Calculated properties

- triclinic C12H12N2Te2 (space group #2): r2SCAN+D3(BJ) longest N–X distance (X = first-shell neighbor) 1.338 Å
- orthorhombic MnB4 (space group #71), -1.2% biaxial strain in the (100) plane: r²SCAN computed energy band gap 0.00 eV
- trigonal Mn2N (space group #162): HSE (remark: doubtful) formation energy from the elements -0.08 eV/atom
- hexagonal UFe3B2 (space group #191), +4.5% biaxial strain in the (0001) plane, other dimensions held: r²SCAN min. optical phonon freq. at Γ (imag. as negative) -34.46 cm-1
- Sr2TeSeV4O16 (space group C2/m): OFR2 computed energy band gap 1.57 eV
- Cr3Si-type Mo3Si: r²SCAN R(589 nm) 58.55 %, index of refraction n for 589 nm light 4.435, index of refraction n for 193 nm light 1.824, extinction coefficient k at 193 nm 2.675
- tetragonal LaMnGe (space group #129), -1% uniaxial strain along [001]: HSE density of states within about 0.2 eV of the Fermi energy 0.358 states/eV per atom, spin polarization near the Fermi level -45.15 %, maximum atom-resolved spin moment 3.968 μB [lab value: unstrained LaMnGe (P4/nmm): ordered moment = 3.58 μB (for Mn, 2 K, neutron powder diffraction)]
- chalcopyrite-type CuPN2, -2.4% uniaxial strain along [001]: r²SCAN computed minimum direct band gap 2.395 eV
- orthorhombic TiAlMo5 (space group #42), at 3 GPa: HSE12 computed energy band gap 0.00 eV
- rhombohedral CsScSSe (space group #160): DD-PBE0 computed minimum direct band gap 3.165 eV
- orthorhombic Pb3S4 (space group #55): r²SCAN volume 27.1 Å³ per atom
- Cr3Pt12Al (space group P4/mmm): PET-OMat-S (machine-learned potential) min. optical phonon freq. at Γ (imag. as negative) 43.89 cm-1
- monoclinic C8H4As2 (space group #14), at 4 GPa: r2SCAN+D4 harmonic mean of the directional hole effective masses 0.650 m₀
- tetragonal Mn6GaGe (space group #123), -1% biaxial strain in the (100) plane: r²SCAN density of states within about 0.2 eV of the Fermi energy 0.623 states/eV per atom, spin polarization near the Fermi level -19.73 %, maximum atom-resolved spin moment 3.806 μB, strain energy 1.316 meV per atom, average in-plane stress (tensile positive) -1.586 GPa
- orthorhombic Pb3Ni2Se5 (space group #65): rev-vdW-DF2 formation energy from the elements -0.22 eV/atom
- orthorhombic ordered Cd0.25Hg0.25Zn0.5Te (space group #25), Pm order with 62% unlike pairs: MACE-MPA-0+D3(BJ) (machine-learned potential) energy difference ΔE with respect to the Pm arrangement having 46% dissimilar-atom pairs 3.280 meV per atom
- Ca2OSe (space group P4/nmm): HSE03 computed minimum direct band gap 3.324 eV
- cubic NpAl3 (space group #221): LDA (VWN) (remark: not the ground state) density of states within about 0.2 eV of the Fermi energy 1.967 states/eV per atom, average electron speed at the Fermi level 1.173 10⁵ m/s, spin polarization near the Fermi level 74.50 %, maximum atom-resolved spin moment 3.326 μB [lab value: ordered moment = 1.2 μB (AuCu3 type, for Np, neutron diffraction or Mössbauer)]
- BaSrIn2 (space group R3m): HSEsol volume 37.7 Å³ per atom
- orthorhombic Sc4GeTe3 (space group #65), Cmmm order: r²SCAN a 8.281 Å, length of lattice vector b 11.64 Å, lattice parameter c 4.080 Å, density ρ 5.364 g/cc, average nearest-neighbor distance 2.806 Å
- tetragonal BaIrGa6 (space group #123): LDA density of states within about 0.2 eV of the Fermi energy 0.369 states/eV per atom
- Ti4Co3IrAs4 (space group P-43m): HSE a 5.624 Å, density ρ 8.032 g/cc, average nearest-neighbor distance 2.419 Å
- orthorhombic ordered Al0.5In0.5 (space group #43): PET-OMAD-S (machine-learned potential) volume 21.3 Å³ per atom
- monoclinic Hf2WAl2Ga (space group #12): HISS+SOC density of states within about 0.2 eV of the Fermi energy 0.417 states/eV per atom
- monoclinic CoCu5 (space group #10): r²SCAN (remark: doubtful: it includes the strain energy of another functional's geometry) formation energy from the elements 0.09 eV/atom
- triclinic C6H12N2S4 (space group #2): TASK (remark: doubtful) harmonic mean of the directional hole effective masses 2.623 m₀
- Fe3Cu2 (space group R-3m): HSE (remark: not the ground state) density of states within about 0.2 eV of the Fermi energy 0.418 states/eV per atom, spin polarization near the Fermi level -50.60 %, maximum atom-resolved spin moment 3.006 μB
- orthorhombic ordered Ba0.5Sr0.5CaZnN2 (space group #38): GGA-PBEsol volume 18.2 Å³ per atom
- CoTl2 (space group Fddd): r²SCAN density of states within about 0.4 eV of the Fermi energy 0.596 states/eV per atom, spin polarization near the Fermi level -34.49 %, maximum atom-resolved spin moment 1.779 μB
- rhombohedral TlSbSeTe (space group #160): GGA-PBEsol volume 29.9 Å³ per atom
- rhombohedral C3H12AlN (space group #160), at 1 GPa: HISS (remark: doubtful) average electron effective mass 1.57 m₀
- ZnTeSe2 (space group C2/m): vdW-DF3-opt2 volume 23.8 Å³ per atom